First-principles data

SevenNet-l3i5 (machine-learned potential) gives YTlGeBr₆ (P312, trigonal) a G_VRH of 4.58 GPa, a Hill-averaged Young's modulus of 12.21 GPa, a c11 of 26.72 GPa, a c12 of 15.72 GPa, a c13 of 8.95 GPa and a c33 of 9.83 GPa.
r²SCAN predicts that K₂CdSiTe₄ (I4̄2m, tetragonal) has an atomic volume of 33.7 Å^3/atom.
HSE gives CdZnSn₂O₆ (R3, rhombohedral) (at the lattice parameters of CoZnSn₂O₆) (remark: without LO-TO splitting) an ω_max(Γ) of 695 1/cm.
GGA-PBEsol gives TiW₆Ga (Amm2, orthorhombic) a formation energy from the elements of 0.02 eV/atom.
LDA predicts that TaCo2Al (Fm-3m) (remark: doubtful) has a wavenumber of the lowest-lying optical phonon at the Brillouin zone centre (negative if imaginary) of 163.8 1/cm.
optB88-vdW gives L12 Pt₃Ni (Pm3̄m, cubic) (under +6.75% shear between [110] and [001]) an average DOS within approximately ±0.2 eV of the Fermi level of 1.632 states/eV per atom, a ⟨v_F⟩ of 2.794 10⁵ m/s, a degree of spin polarisation around E_F of -41.20 %, a maximum site-projected spin moment of 0.689 μB and a shear stress of 6.453 GPa.
LDA gives ZnNi₂AuN (P4/mmm, tetragonal) (at the lattice parameters of MgNi₂AuN) a calculated electronic band gap of 0.00 eV.
M05-2X predicts that Cu₂CdSiS₄ (Pmn2₁, orthorhombic) (under uniaxial strain of -0.75% in the [010] direction) has a calculated direct gap E_g,dir of 5.041 eV. Measurements on unstrained Cu2CdSiS4 (orthorhombic, Pmn21) find a band gap of 2.45 eV.
r²SCANh predicts that SnSi3O8 (P2/m) has a calculated direct gap E_g,dir of 4.885 eV.
PET-OMAD-S (machine-learned potential) predicts that Pb4CdSTe4 (R3m) has a formation energy from the elements of -0.38 eV/atom.
PBE0-1/3 gives CaGe₄O₉ (C2, monoclinic) ((010) biaxial strain, ε = -0.5%) a calculated electronic band gap of 6.81 eV.
PET-MAD-S 1.6 (machine-learned potential) gives V₅Ag (Cmmm, orthorhombic) a wavenumber of the lowest-lying optical phonon at the Brillouin zone centre (negative if imaginary) of 99.01 1/cm.
GGA-PBEsol gives CsCuCdTe₂ (Cmme, orthorhombic) a hole eff. mass (directional harmonic avg.) of 0.673 m₀, a G_VRH of 7.43 GPa, a Hill-averaged Young's modulus of 19.45 GPa, a ν_H of 0.310 and an isotropic aggregate V_P of 2.202 km/s.
GGA-PBEsol predicts that ZnSe (R3m, rhombohedral) ((0001) biaxial strain, ε = +2%) has a strain energy per atom of 7.057 meV atom⁻¹ and an avg. in-plane stress (+ = tension) of 2.462 GPa.
vdW-DF3-opt2 gives GeSi₂ (P3̄m1, trigonal) (at 1 gigapascals) an atomic volume of 20.8 Å^3/atom.
r²SCAN-L predicts that delafossite CuInO2 (R-3m) (-0.5% uniaxial strain along [0001]) has an atomic volume of 13.9 Å^3/atom. In experiments on unstrained CuInO2 (R-3m), the volume is 13.60 Å³/atom (diffraction).
GGA-PBEsol gives Ga4Al3PAs6 (R3m) (+3% uniaxial strain along [0001], other dimensions held) a strain energy per atom of 8.789 meV atom⁻¹ and a uniaxial stress (tension positive) of 4.106 GPa.
PET-OMat-S (machine-learned potential) predicts that Al₃PAsSb (P3m1, trigonal) has a c44 of 31.12 GPa, a ν_H of 0.266, a H_V (empirical estimate) of 5.202 GPa, an isotropic aggregate V_P of 5.585 km/s, a transverse acoustic velocity v_T in polycrystalline form of 3.155 km/s and a Debye temperature (elastic) of 358.9 K.
GGA-PBEsol predicts that In₂GaTe₃ (P3̄m1, trigonal) ((0001) biaxial strain, ε = +1%) has an average DOS within approximately ±0.2 eV of the Fermi level of 0.388 states/eV per atom, an unscreened plasma energy averaged over polarisation directions of 5.759 eV, a ħω_p,ab of 5.779 eV, a directionally averaged resistivity–mean free path product of 14.46 10⁻¹⁶ Ω m², a ρλ perpendicular to the c-axis of 14.26 10⁻¹⁶ Ω m² and a ρ_0λ along c of 14.89 10⁻¹⁶ Ω m².
r²SCAN+rVV10 predicts that WTiMo₂Te₈ (Pmm2, orthorhombic) (at 2 gigapascals) has an average DOS within approximately ±0.4 eV of the Fermi level of 0.390 states/eV per atom.
SevenNet-0 (machine-learned potential) predicts that InGa₂AlP₂As₂ (Cm, monoclinic) has a wavenumber of the lowest-lying optical phonon at the Brillouin zone centre (negative if imaginary) of 59.64 1/cm.
HSE12s gives Co₃Ge (Pm3̄m, cubic) a calculated electronic band gap of 0.00 eV.
GGA-PBEsol gives MgTlO₆I (P312, trigonal) (remark: without LO-TO splitting) an ω_max(Γ) of 677 1/cm.
r²SCAN gives Ca₂VO₃ (C2/m, monoclinic) a G_VRH of 93.57 GPa, a Hill-averaged Young's modulus of 229.2 GPa, a maximum site-projected spin moment of 2.315 μB, a ν_H of 0.225, an isotropic aggregate V_P of 8.053 km/s and a transverse acoustic velocity v_T in polycrystalline form of 4.798 km/s.